{"compound": "PdSeS", "space_group": "P2_1/c", "method": "PBEsol", "minimum nearest-neighbour distance [Å]": 2.117}
{"compound": "wurtzite GaN", "space_group": "P63mc", "system": "neutral N vacancy, 36-atom cell", "method": "LDA", "remark": "doubtful", "total magnetic moment per cell [μB]": 0.334, "maximum local spin moment [μB]": 0.022}
{"compound": "ordered W0.25Mo0.75Te2", "space_group": "Imm2", "system": "neutral tungsten-on-molybdenum antisite (site 2 of 2), 24-atom cell, from the pure elements", "method": "vdW-DF-cx", "remark": "doubtful: it includes the strain energy of another functional's geometry", "formation energy [eV]": 0.7}
{"compound": "PtPdNi2Si2Ge2", "space_group": "Pm", "method": "LDA", "remark": "doubtful: it includes the strain energy of another functional's geometry", "enthalpy of formation [eV atom⁻¹]": -0.5}
{"compound": "rutile-type SiO2(1 1 0) slab", "system": "6.0 Å film", "method": "PBE", "average nearest-neighbor distance ⟨d_NN⟩ [Å]": 1.708, "extent of the slab's atomic coordinates along the surface normal [Å]": 5.535, "minimum nearest-neighbour distance [Å]": 1.668}
{"compound": "Cs2Te3", "space_group": "Cc", "system": "neutral missing tellurium atom (5-fold site), 30-atom cell", "method": "r2SCAN", "computed largest E_g near the Fermi energy [eV]": 0.517, "computed energy gap between occupied and unoccupied states [eV]": 0.517}
{"compound": "Ge3N4", "space_group": "I-43d", "system": "C substituting for N, 1 in 16", "method": "r2SCAN+rVV10", "total magnetic moment per cell [μB]": 1, "maximum local spin moment [μB]": 0.412}
{"compound": "HfWO4", "space_group": "P21", "method": "PBEsol", "frequency of the lowest Γ-point optical mode (negative values denote imaginary frequencies) [cm-1]": 114.2}
{"compound": "YScAl2N4", "space_group": "P1", "method": "PBE0", "computed band gap E_g [eV]": 2.9}
{"compound": "HfSn2S5Se", "space_group": "P3m1", "system": "tellurium on the selenium site, 1 in 4", "method": "HSE06@PBE", "computed largest E_g near the Fermi energy [eV]": 0.908, "computed energy gap between occupied and unoccupied states [eV]": 0.908}
{"compound": "BiAsO4", "space_group": "I41/a", "system": "neutral O vacancy, 24-atom cell", "method": "PBEsol", "mean radial shift ⟨Δr⟩ of the defect's first neighbours (negative if inward) [Å]": -0.197, "maximum host-atom displacement [Å]": 0.226}
{"compound": "ordered HgSe0.2Te0.8", "space_group": "Cm", "method": "MACE-MPA-0 (machine-learned potential)", "atomic volume [Å³ per atom]": 36}
{"compound": "2H-GaS", "system": "sheet, 2 layers", "method": "GLLB-SC", "computed band gap E_g [eV]": 3.3, "expt.": "GaS (hexagonal layered, P63/mmc): optical gap 3.02 eV (few layers, film, 2 layers, UV-visible absorption spectroscopy)"}
{"compound": "CoNi3Si8", "space_group": "Pm-3m", "system": "neutral silicon-on-nickel antisite, 24-atom cell", "method": "PBEsol", "electronic density of states near the Fermi level (within about 0.4 eV) [states/eV per atom]": 0.269}
{"compound": "SnCuO2", "space_group": "P4/nmm", "method": "PBEsol", "computed band gap E_g [eV]": 0.0}
{"compound": "Mg2CdZnO4(1 1 0) slab", "space_group": "P4mm", "system": "11.1 Å film", "method": "PBEsol", "remark": "doubtful: it includes the strain energy of another functional's geometry", "E_surf [J m-2]": 0.7}